DFT results

r2SCAN gives ZrP2O7 in Pnnm a self-trapped hole level depth of 2.39 eV and a self-trapping energy for holes of 0.891 eV.

r²SCAN+rVV10 gives monoclinic InNbO4 a calculated density of 6.27 g/cm³, a formation energy ΔE_cp relative to the most competing phases of -58 meV per atom and a cohesive energy of the solid of 6.03 eV atom⁻¹.

HSE06 predicts that CsICl2 in R-3m has a theoretical band gap of 3.28 eV.

In the lab, BaTiO3 (tetragonal, P4mm) shows a formation enthalpy of -1641 kJ/mol, or -3.402 eV/atom. HSE06 gives cubic BaTiO3 in Pm-3m a formation energy of -3.22 eV atom⁻¹.

r²SCAN, harmonic predicts that Ta3Ni2 in I4/mmm has a r2SCAN frequency of the lowest optical mode at Γ (negative values denote imaginary frequencies) of 103 cm^-1, a highest Γ-point phonon frequency without LO-TO splitting (r2SCAN) of 222 cm^-1, an ω_min at cell-doubling q-points (r2SCAN, negative if imaginary) of 49 cm^-1, a frequency of the leading phonon instability in r²SCAN (negative, 0 if no mode is unstable) of 0 cm^-1, a highest r2SCAN phonon frequency of 233 cm^-1 and a first moment of the normalized r2SCAN phonon density of states of 148 cm^-1.

r²SCAN+rVV10 gives stannite Cu2MgSnSe4 a bulk elastic modulus of 62 GPa.

r²SCAN+D4 predicts that the (20-1) face of As2TeSe6 in C2/m has an E_vac − E_F of 5.54 eV.

the study of a defect (r²SCAN, against HSE06's band edges) gives the Se_{i} defect in Gd2S3-type Y2O3 a mid-gap defect formation energy in the most favourable chemical-potential limit of 5.33 eV and an interstitial formation energy at mid-gap (elemental reference) of 5.33 eV.

r²SCAN+rVV10 predicts that Ca3Ga3NbSi2O14 in P321 has a theoretical band gap of 4.22 eV.

r²SCAN+rVV10 gives Co2Te3O8 in C2/c a theoretical band gap of 1.67 eV.

r2SCAN gives the V_{O}[0] defect in pyrochlore Mn2Sb2O7 a change in net spin moment caused by a single vacancy of 0.02 μ_B.

Experimentally, TiAl (γ, P4/mmm) has a shear modulus of 70.1 GPa and a Young's modulus of 170 GPa (298 K, approximate). PBEsol predicts that γ-TiAl in P4/mmm has a G of 72 GPa and an elastic modulus of 180 GPa.

As measured, ZnMn2O4 (I41/amd) has a band gap of 1.7 eV (spinel, p-type). HSE06 gives hetaerolite (ZnMn2O4) a theoretical band gap of 3.09 eV.

r²SCAN+U+rVV10 gives Nb3MoO8 in Cm a G of 45 GPa and an elastic modulus of 125 GPa.

an optimally tuned hybrid (PBE-based, with a spin-orbit correction) gives Cu3PSe3S in Cm a theoretical smallest vertical gap minus fundamental gap at the optimally tuned hybrid level of 0.11 eV.

Experiment gives CaTeO3 (P21) a volume of 17.48 Å³/atom (diffraction). r2SCAN gives CaTeO3 in P21 an atomic volume of 17.2 Å^3/atom.

r²SCAN+rVV10 predicts that the (102) surface of TaCu in P4/nmm has a specific surface energy of 2.59 J/m^2.

RPBE gives the (110) face of Mg2FeIr5B2 in P4/mbm a ΔE_H (RPBE) of -0.76 eV, a ΔE_S (RPBE) of -1.747 eV and a DFT-RPBE ΔΔE_ads(H − S) of 0.99 eV.

r²SCAN+rVV10 gives ScHf2Sn in Cmcm a bulk elastic modulus of 91 GPa.

an optimally tuned hybrid (PBE-based, with a spin-orbit correction) predicts that AgGaTeSe in I212121 has a theoretical smallest vertical gap minus fundamental gap at the optimally tuned hybrid level of 0.00 eV.

r2SCAN predicts that the (011) face of Ti5Ir in Cmmm has an E_vac − E_F of 3.64 eV.

r2SCAN predicts that the (110) face of Ba2Ir3O8 in C2/m has a specific surface energy of 0.80 J/m^2.

r²SCAN+rVV10 gives the (0001) face of K2Pb(SeO4)2 in R-3m (remark: the crystal distorts in a learned potential) an electron affinity (semilocal DFT) of 0.85 eV and a semilocal ionization energy of 5.18 eV.

r²SCAN+rVV10 gives La4PS3 in I4/mmm a bulk elastic modulus of 85 GPa.